Pb3Mg3S2Se4 [#164] | LDA | hole effective mass (harmonic mean over directions) 0.201 m_0
bismuth sodium titanate [#146], biaxially strained by -1.2% in the (0001) plane | mBJ | hole effective mass (harmonic mean over directions) 2.563 m_0
LaB6 [Pm-3m], on the lattice of CaB6 | PBEsol | average DOS within approximately ±0.2 eV of the Fermi level 0.128 states/eV per atom | GH 133.6 GPa | Young's modulus E in the Hill approximation 322.0 GPa | stiffness matrix element C11 493.2 GPa | stiffness matrix element C12 26.79 GPa | stiffness matrix element C44 90.30 GPa; vs expt.: unstrained LaB6 (Pm-3m): C11 453 GPa; unstrained LaB6 (Pm-3m): Young's modulus 479 GPa (298 K), C12 18 GPa (single crystal, 200 K, ultrasonic), C44 84 GPa (single crystal, 200 K, ultrasonic)
VNi5 [#65] | r2SCAN | a 3.503 Å | b-axis lattice constant 10.41 Å | cell length c 3.533 Å | volumetric mass density 8.881 g/cm3 | average nearest-neighbor distance 2.448 Å | shortest center-to-vertex distance in the Ni coordination polyhedron 2.440 Å
chromium titanium aluminum carbide [#194], pressure: 5 GPa | r2SCAN | average DOS within approximately ±0.4 eV of the Fermi level 0.485 states/eV per atom | spin polarization near EF 36.49 % | maximum local spin moment 1.952 Bohr magnetons
lanthanum disilicate [#12] | vdW-DF-cx | effective mass of electrons 0.67 m_0
HHgOF [#31] | r2SCAN (remark: doubtful) | hole effective mass (harmonic mean over directions) 1.429 m_0
SrPdZnAsSb [#129] | r2SCAN | ΔHf -0.70 eV/atom
WCo8 [I4/mmm] | HSE06 | average volume per atom 12.2 Å^3/atom
AgBi3S5 [C2/m] | PBEsol | average volume per atom 24.0 Å^3/atom; vs expt.: volume 24.46 Å³/atom (diffraction)
lutetium pyrosilicate [#12] | HSE06 | average volume per atom 12.7 Å^3/atom; vs expt.: volume 12.51 Å³/atom (293 K, diffraction)
Al4GeSb2Se [#121], cell parameters taken from Ga4GeSb2Se | PBEsol | Debye temperature from elastic wave velocities 304.4 K
CBrAs [#160], -1.5% (0001) biaxial strain, out-of-plane dimension fixed | r2SCAN+D3(BJ) | hole effective mass (harmonic mean over directions) 1.015 m_0 | strain energy 0.724 meV atom⁻¹ | direction-averaged in-plane stress σip (positive for tension) -0.272 GPa
Ti4MoGeSi2 [#44] | r2SCAN | distance from Si to its farthest first-shell neighbor 2.901 Å
Au2Ag6Bi [Immm], +1.5% shear strain between [100] and [001] | r2SCAN+SOC (remark: doubtful) | average DOS within approximately ±0.2 eV of the Fermi level 0.252 states/eV per atom
HfFe6Ir [P4/mmm] | SevenNet-0 (machine-learned potential) (remark: doubtful: it relaxed to a cell whose proportions differ from the given one's by over 8%) | GH 28.54 GPa | Young's modulus E in the Hill approximation 81.71 GPa | stiffness matrix element C11 239.0 GPa | stiffness matrix element C12 155.8 GPa | stiffness matrix element C13 199.8 GPa | stiffness matrix element C33 216.0 GPa
SrLaVO4 [Fmm2] | r2SCAN | magnetization M 0.29 μ_B/atom
CdIr2Ga2 [#127] | rMS-RPBEl | average volume per atom 15.4 Å^3/atom
PdS2I6 [#2] | PET-MAD-S 1.6 (machine-learned potential) (remark: doubtful: it includes the strain energy of another functional's geometry) | ΔHf -0.19 eV/atom
MgCdBe2Se4 [#156] | PBEsol | static dielectric constant κ 8.8
Sr4PbSe5 [#139] | r2SCAN | effective mass of electrons 0.21 m_0
MoW3Te8 [#2] | BEEF-vdW (remark: doubtful: it includes the strain energy of another functional's geometry) | ΔE relative to the Pm configuration -0.269 meV atom⁻¹
UCoP2 [#129], uniaxially strained by +1% along [001] | HSE06 | average DOS within approximately ±0.2 eV of the Fermi level 0.382 states/eV per atom | spin polarization near EF -5.70 % | maximum local spin moment 1.818 Bohr magnetons
KTiTe2 [#160], cell parameters taken from KZrTe2 | PET-OMat-S (machine-learned potential) | bulk elastic modulus 25 GPa